Calculated properties

With LDA, we obtain for Pb substituting for Al (next to 3 Al and 11 Li) in Li5Al4 (space group C2/m) (1 in 32) a density of states within about 0.4 eV of the Fermi level of 0.164 states/eV per atom.

Calculations on AuGaO2 (space group P63/mmc, No. 194) with PBEsol yield a density of states within about 0.4 eV of the Fermi level of 0.069 states/eV per atom.

With PBE, we obtain for neutral Si on the W site in W2MoSi6 (space group Fmmm, No. 69) (27-atom cell) a density of states within about 0.4 eV of the Fermi level of 0.232 states/eV per atom.

Calculations on CoTc3 (space group Pm-3m, No. 221) with MACE-MPA-0 (machine-learned potential) yield a bulk modulus of 304 GPa.

With EAM (force field), we obtain for the (11-20) facet of AgAl (space group P-6m2, No. 187) (10.2 Å film) a surface energy of 1.12 J/m2.

With r²SCANh, we obtain for Hg-site Au in HgZnS2 (space group P63mc, No. 186) (1 in 8) (remark: doubtful) a net spin moment of the cell of 0.000 μB and a largest spin moment on one atom of 0.000 μB.

Calculations on Ba2PbTi3O9 (space group P3m1, No. 156) with PBE yield a formation energy of -2.84 eV/atom.

With LDA, we obtain for the (10-10) facet of hcp Y (9.3 Å film) a work function of 3.42 eV. In experiments on Y (P63/mmc), the work function is 3.1 eV (photoelectric measurement).

With PBE0@PBE, we obtain for the (010) facet of In4GaAlN6 (space group Cm, No. 8) (10.2 Å film) an ionization energy of 6.31 eV.

Calculations on the (11-20) facet of InAlN2 (space group P3m1, No. 156) (6.7 Å film) with PBE yield an ionization energy of 5.40 eV.

Calculations on a neutral missing Ti atom (next to 6 N) in Ti2VCN2 (space group P3m1, No. 156) (24-atom cell, from the pure elements) with MACE-MPA-0 (machine-learned potential) yield a formation energy of 4.00 eV.

With r2SCAN, we obtain for the (100) facet of TiSiO4 (space group Cmmm, No. 65) (12.6 Å film) an ionization energy of 7.98 eV.

With PET-OMat-S (machine-learned potential), we obtain for the (100) facet of HfTiMo2Si4 (space group C2/m, No. 12) (12.5 Å film) a surface energy of 2.04 J/m2.

Calculations on Ni2Cu3 (space group Immm, No. 71) with PBEsol yield a formation energy of 0.03 eV/atom.

Calculations on a (110)-cut slab of CoFe (about 8 Å thick, with Al for the outermost Fe) with PBE yield a work function of 4.69 eV.

With HSE03, we obtain for neutral Se on the Ga site (next to 1 Al, 2 S and 1 Se) in a sheet of AlGa5Se3S3 (36-atom cell) (remark: doubtful) an electron affinity of 5.61 eV.

With PBE, we obtain for a neutral H interstitial in rock-salt TiN (space group Fm-3m) (32-atom cell, Ti-rich) a formation energy of 2.40 eV.

Calculations on gamma TiAl with PBE yield a volume of 16.2 Å³/atom.

Calculations on a sheet of InS (space group P63/mmc) (2 layers) with r2SCAN yield a theoretical smallest direct gap of 1.898 eV. In experiments on bulk InS (Pnnm), the smallest direct gap is 2.44 eV (single crystal, 300 K, optical measurements).

With PET-OMat-S (machine-learned potential), we obtain for the (111) facet of YB6 (space group Pm-3m, No. 221) (7.1 Å film) a surface energy of 1.43 J/m2.

Calculations on a neutral missing Al atom (6-fold site) in theta-Al2O3 (30-atom cell, Al-rich) with r²SCAN+D3(BJ)-ATM yield a formation energy of 13.49 eV.

Calculations on the (11-20) facet of C40 WSi2 (10.0 Å film) with PBE yield a mean distance to the nearest neighbour of 2.540 Å, a distance between the film's outermost nuclei of 9.445 Å and a shortest distance between two atoms of 2.467 Å.

With PBEsol, we obtain for Ge-site Pb in ThNi2Ge2 (space group I4/mmm, No. 139) (under +0.75% of biaxial strain in the (001) plane (on the ordered crystal's own axes), 1 in 10) a density of states within about 0.4 eV of the Fermi level of 0.602 states/eV per atom.

Calculations on the (001) facet of HfZr4N5 (space group I4/m, No. 87) (9.1 Å film) with PBEsol yield a work function of 2.21 eV.

With PET-OMat-S (machine-learned potential), we obtain for Li2MnCoAs2 (space group P-4m2) a lowest optical phonon at the zone centre (negative if imaginary) of 117.8 cm⁻¹.

With PBEsol, we obtain for the (11-20) surface of SrSnSe2 (space group R-3m) (8.8 Å film) an ionization energy of 4.14 eV.

With LDA, we obtain for the neutral O self-interstitial in ZrTi3O8 (space group Cm, No. 8) (48-atom cell) a theoretical widest gap near the Fermi level of 2.228 eV and a theoretical gap between filled and empty levels of 2.228 eV.

With PBEsol, we obtain for the (110) surface of Nb3Mo4 (space group C2/m) (13.1 Å film) a density of states within about 0.2 eV of the Fermi level of 0.748 states/eV per atom.

With LDA, we obtain for Al2Cu (space group P-3m1, No. 164) a theoretical band gap of 0.00 eV. In experiments on Al2Cu (Al2Cu type, I4/mcm), the band gap is 0 eV (a metal, no gap).

With PBE, we obtain for the (11-20) facet of B2NP (space group P3m1, No. 156) (5.8 Å film) (remark: doubtful: it includes the strain energy of another functional's geometry) a surface energy of -0.51 J/m2.

Calculations on N-site O in AlBN2 (space group P-4m2, No. 115) (1 in 16) with vdW-DF-cx (remark: doubtful: the moment doesn't fit the electron count, so bands are partly filled on this k-mesh) yield a net spin moment of the cell of 0.594 μB and a largest spin moment on one atom of 0.152 μB.

Calculations on the (100) facet of SnSi2Ge3 (space group I-4m2, No. 119) (4.0 Å film, hydrogen-capped) with HSE06@PBE yield a theoretical smallest direct gap of 2.143 eV.